Computed values

r2SCAN predicts that O7STeTh (space group P2_1/c, #14) has a mass density of 5.76 g cm⁻³, an E_hull (compound itself excluded from the hull) of 33 meV per atom and a cohesive energy of the solid of 5.30 eV per atom.
r2SCAN gives Ag4GdMg5 (space group C2/m, #12) (remark: the magnetic order is undecided) a max. atomic moment of 7.33 μB, a μ_0M_s of 0.00 T, an absolute DOS spin polarization at E_F of 0.0 % and an energy of the lowest non-ferromagnetic order relative to the ferromagnetic state of -1 meV per magnetic atom.
r2SCAN+rVV10 predicts that K3NbS2Te2 (space group Fmm2, #42) has a mass density of 3.24 g cm⁻³, an E_hull (compound itself excluded from the hull) of 52 meV per atom and a cohesive energy of the solid of 3.78 eV per atom.
r2SCAN predicts that HfMnN2 (space group P4/mmm, #123) has a heat of formation of -1.32 eV per atom.
r2SCAN+rVV10 gives Cl6Ra2Sn (space group P31m, #157) a theoretical energy gap of 3.93 eV.
PBE predicts that GdMg2Pd (space group Cmcm, #63) has a net magnetic moment μ of 0.00 μB per atom.
r2SCAN+rVV10 predicts that CsNaS (space group P4/nmm, #129) has an average volume per atom of 29.5 Å^3/atom. Experimentally, it has a volume of 30.43 Å³/atom (diffraction).
DD-RSH-CAM with spin-orbit coupling gives Br2Cs2I5Tl3 (space group P4/mmm, #123) a theoretical energy gap of 1.63 eV.
r2SCAN predicts that Zr2Ni2H (space group Pm) has a net magnetic moment μ of 0.00 μB per atom.
r2SCAN gives CoSi2U (space group Cmcm, #63) (spin polarisation off) a heat of formation of -0.45 eV per atom.
r2SCAN+rVV10 gives PbCr3O6 (space group C2/m) an average volume per atom of 12.8 Å^3/atom.
PBE gives Ga4V5 (space group P6_3/mcm, #193) a modulus of elasticity in shear of 92 GPa and a Young's modulus (Y) of 230 GPa.
r2SCAN predicts that Mn2PrSi2 (space group I4/mmm, #139) has a heat of formation of -0.61 eV per atom.
r2SCAN predicts that ZrNb2Fe3C (space group I41/amd) has an average volume per atom of 14.2 Å^3/atom.
r2SCAN predicts that KPV (space group P4/nmm, #129) has an average volume per atom of 28.2 Å^3/atom.
r2SCAN+rVV10 predicts that BaSrP2Se6 (space group Pc) has a net magnetic moment μ of 0.00 μB per atom.
r2SCAN+rVV10 gives C6Cs2N6Pt (space group Fm-3m, #225) a heat of formation of 0.10 eV per atom.
r2SCAN predicts that AlBeFe2 (space group I4/mmm, #139) has a net magnetic moment μ of 0.00 μB per atom.
r2SCAN gives LaMgIr3Si (space group P-6m2) an average volume per atom of 17.5 Å^3/atom.
PBE predicts that LiCu2Al (space group Fm-3m) has a heat of formation of -0.23 eV per atom.
r2SCAN predicts that CuNaO6Pd2 (space group Cmmm, #65) has a theoretical energy gap of 0.00 eV.
r2SCAN gives AgF4Sr (space group I4/mcm, #140) an average volume per atom of 15.4 Å^3/atom.
r2SCAN+rVV10 gives FeRbTe2 (space group Cccm, #66) a heat of formation of -0.61 eV per atom.
r2SCAN gives Fe7NRh (space group P4/mmm, #123) a mass density of 8.01 g cm⁻³, an E_hull (compound itself excluded from the hull) of 42 meV per atom, a cohesive energy of the solid of 4.84 eV per atom and a density of states at the Fermi energy of 0.39 per eV per atom.
HSE06 predicts that HNaO (space group P4mm, #99) has a theoretical energy gap of 4.59 eV.
r2SCAN gives KMn4AsS3 (space group P4/mmm) a mass density of 3.18 g cm⁻³ and a cohesive energy of the solid of 3.80 eV per atom.
r2SCAN+D4 predicts that chalcopyrite AgGaSe2 has a mass density of 5.68 g cm⁻³ and an E_hull (compound itself excluded from the hull) of -33 meV per atom. Measurements on it find a density of 5.84 g/cm³ (chalcopyrite, X-ray).
r2SCAN gives G-phase Ge7Ni16Ti6 a heat of formation of -0.50 eV per atom.
HSE06 predicts that H2MgO4 (space group P-1, #2) has a theoretical energy gap of 4.69 eV.
HSE06 gives LuNaO2 (space group I4_1/amd, #141) a theoretical energy gap of 5.72 eV.
r2SCAN+rVV10 gives FORh (space group Pmmn, #59) a heat of formation of -1.27 eV per atom.
r2SCAN gives Cd2KScTe4 (space group P-3m1, #164) an average volume per atom of 34.1 Å^3/atom.